Computed values

Task: estimate the PBE+D3(BJ) result for NiPS$_{3}$ (C2/m) (+3% strain along [100], no Poisson relaxation) (remark: not the ground state).
Answer: density of states within about 0.2 eV of the Fermi energy 0.271 states/eV per atom, near-E$_{F}$ spin polarization -3.12 %, max. atomic spin moment m$_{s}$ 1.200 μB, strain energy per atom 6.585 meV atom⁻¹ and uniaxial tensile stress (negative in compression) 4.040 GPa
When unstrained NiPS3 (C2/m) is measured, the ordered moment is 1.05 μB (for Ni, by neutron diffraction).

Q: What does LDA give for CdPbS$_{2}$ (R3m) (in the PbCdSe$_{2}$ lattice)?
A: The mean NN distance is 2.650 Å and the d$_{avg}$ (S site to first-shell neighbours) is 2.677 Å.

Task: estimate the SevenNet-l3i5 (machine-learned potential) result for Hf$_{2}$ScNaO$_{6}$ (I$\bar{4}$2m).
Answer: average volume per atom 12.5 Å3/atom

Q: What does PBEsol give for Si2N2O (Cmc21) (+1% biaxial strain in the (100) plane)?
A: The hole effective mass (harmonic mean over directions) is 2.260 m_e, the strain energy per atom is 1.931 meV atom⁻¹ and the half-trace of the in-plane stress tensor (compression negative) is 2.810 GPa.

Q: What does r²SCAN give for MgPb$_{3}$O$_{4}$ (P4/mmm) (remark: without LO-TO splitting)?
A: The maximum zone-center phonon frequency (no LO-TO splitting) is 642 cm^-1.

Task: estimate the PBEsol result for ZnAl2GeN4 (Pm) (on the lattice of ZnAl2SnN4).
Answer: hole effective mass (harmonic mean over directions) 0.588 m_e

Q: What does PBEsol give for Ta$_{2}$HfV$_{2}$C$_{5}$ (Immm) (-0.8% (010) biaxial strain)?
A: The strain energy per atom is 3.656 meV atom⁻¹ and the half-trace of the in-plane stress tensor (compression negative) is -6.462 GPa.

Task: estimate the PBEsol result for B20 CoSi (P2$_{1}$3) (+1% (001) biaxial strain).
Answer: average volume per atom 10.8 Å3/atom

Q: What does PET-MAD-S 1.6 (machine-learned potential) give for NiTi$_{2}$ (Fd$\bar{3}$m) (at 4.5 GPa)?
A: The average volume per atom is 14.3 Å3/atom.
Measurements on NiTi2 (Fd-3m) at ambient pressure find a volume of 15.11 Å³/atom (diffraction).

Task: estimate the PBEsol result for MoTiSi$_{4}$ (F222) (uniaxially strained by +2% along [100]).
Answer: cell parameter a 4.745 Å, lattice parameter b 8.170 Å, unit cell dimension c 8.479 Å, mass density 5.176 g/cm3, mean NN distance 2.506 Å and distance from titanium to the closest atom in its first coordination shell 2.535 Å

Task: estimate the MACE-MPA-0 (machine-learned potential) result for Pb (Im-3m) (remark: doubtful: the cell is unstable against strain in DFT).
Answer: elastic constant C$_{11}$ 31.70 GPa, elastic constant C$_{12}$ 39.95 GPa and elastic constant C$_{44}$ 14.45 GPa

Task: estimate the SCAN result for sphalerite-type CdTe (uniaxially strained by +1% along [001]).
Answer: calculated minimum direct energy gap 0.991 eV
Experiment gives unstrained CdTe (F-43m) a band gap of 1.45 eV (298 K).

Task: estimate the PBE result for Al$_{2}$PtTi (Fm$\bar{3}$m).
Answer: mass density 8.115 g/cm3, mean NN distance 2.702 Å, cell parameter a 6.240 Å and average distance from the Pt site to its 8 nearest neighbors 2.702 Å

Task: estimate the r²SCAN result for ordered Ge$_{0.125}$Si$_{0.875}$ (Cm) (initial space group Cm).
Answer: calculated minimum direct energy gap 1.107 eV

Task: estimate the PBE result for TiTa$_{2}$C$_{3}$ (P$\bar{3}$m1).
Answer: cell parameter a 3.141 Å, unit cell dimension c 7.662 Å, mass density 11.31 g/cm3 and mean NN distance 2.212 Å

Task: estimate the r²SCAN result for CdSnSTe (P4/mmm) (on the lattice of PbSnSTe).
Answer: density of states within about 0.2 eV of the Fermi energy 0.174 states/eV per atom and average electron speed at the Fermi level 7.022 10⁵ m/s

Q: What does HSE06@PBE give for a sheet of SnS (in the SnSe lattice)?
A: The VBM depth below vacuum is 5.13 eV.

Task: estimate the WC result for Ti8Si5Ge3 (C2/m) (-3% biaxial strain in the (100) plane) (remark: doubtful: the average over energy may be far from the value at the Fermi level itself, and can even change the other way).
Answer: density of states within about 0.4 eV of the Fermi energy 0.552 states/eV per atom

Q: What does revPBE give for a sheet of NbTe$_{2}$?
A: The density of states within about 0.2 eV of the Fermi energy is 1.034 states/eV per atom.

Q: What does PBE give for MoAs (Pnma) (in the FeAs lattice)?
A: The mean NN distance is 2.415 Å and the average distance from the Mo site to its 6 nearest neighbors is 2.455 Å.

Task: estimate the rigid-ion Morse (force field) result for ZrTi$_{2}$Ba$_{3}$O$_{9}$ (Cmmm) (-2.4% (001) biaxial strain).
Answer: average volume per atom 13.1 Å3/atom

Task: estimate the SevenNet-0 (machine-learned potential) result for IrRuNb$_{2}$O$_{8}$ (Cmmm) (uniaxially strained by -3% along [010]).
Answer: strain energy per atom 9.828 meV atom⁻¹ and uniaxial tensile stress (negative in compression) -9.290 GPa

Task: estimate the PET-OMAD-S (machine-learned potential) result for Sn$_{2}$Cd$_{3}$Ag$_{3}$ (Pmm2) (+0.75% shear, axes [001] and [100]) (remark: doubtful: it relaxed to a cell whose proportions differ from the given one's by over 8%).
Answer: strain energy per atom 0.042 meV atom⁻¹ and shear stress component 0.085 GPa

Q: What does LDA give for HfTi3N4 (Cmmm)?
A: The density of states within about 0.2 eV of the Fermi energy is 0.391 states/eV per atom.

Task: estimate the PBE result for Al$_{4}$IrPt$_{3}$ (R3) (uniaxially strained by +1% along [0001]).
Answer: density of states within about 0.2 eV of the Fermi energy 0.467 states/eV per atom, strain energy per atom 0.831 meV atom⁻¹ and uniaxial tensile stress (negative in compression) 1.802 GPa

Task: estimate the r²SCAN result for ThAl2 (P6/mmm).
Answer: average volume per atom 23.4 Å3/atom
Measurements on it find a volume of 23.13 Å³/atom (diffraction).

Q: What does PBEsol give for Al$_{3}$ScO$_{6}$ (Cm) (remark: doubtful)?
A: The average electron effective mass is 1.03 m_e.

Task: estimate the MACE-MPA-0 (machine-learned potential) result for ordered Hf$_{0.5}$Zr$_{0.5}$C (P4/mmm).
Answer: incompressibility 280 GPa

Task: estimate the PET-OMat-S (machine-learned potential) result for SnPb (Fm-3m) (on the lattice of SnSb).
Answer: elastic constant C$_{11}$ 130.1 GPa, elastic constant C$_{12}$ 22.50 GPa and elastic constant C$_{44}$ -0.21 GPa

Task: estimate the r²SCAN result for Si5GeN8 (Pm).
Answer: average electron effective mass 0.45 m_e

Q: What does MACE-MPA-0 (machine-learned potential) give for VHfO$_{4}$ (P2$_{1}$/c) (uniaxially strained by +1.6% along [010])?
A: The average volume per atom is 11.6 Å3/atom.

Q: What does PBEsol give for Au4InGa (C2)?
A: The average volume per atom is 18.2 Å3/atom.